Computed values

Calculations on AsTeCl (space group P3m1) with r2SCAN+D4 yield a volume of 27.0 Å³/atom.

Calculations on TaMoC (space group P21/c) with r2SCAN yield a volume of 13.1 Å³/atom.

With PBE, we obtain for ZrB2 (space group I41/amd) a volume of 10.3 Å³/atom. When ZrB2 (P6/mmm) is measured, the volume is 10.18 Å³/atom (diffraction).

Calculations on Al(OH)3 (space group R3c) with r2SCAN+D4 yield a volume of 6.8 Å³/atom. When Al(OH)3 (P21/c) is measured, the volume is 7.39 Å³/atom (diffraction).

Calculations on CsK2Lu3O6 (space group P-3m1) with HSE06 yield an energy of formation of -2.76 eV/atom.

Calculations on NiHf2Te2 (space group P-3m1) with r2SCAN+rVV10 yield a volume of 24.8 Å³/atom.

Calculations on YZnGe (space group P63/mmc) with r2SCAN yield a shear modulus of 62 GPa and a Young's modulus of 149 GPa.

Calculations on TlSe (space group R-3m) with r2SCAN yield a volume of 28.0 Å³/atom. In experiments on TlSe (I4/mcm), the volume is 28.02 Å³/atom (diffraction).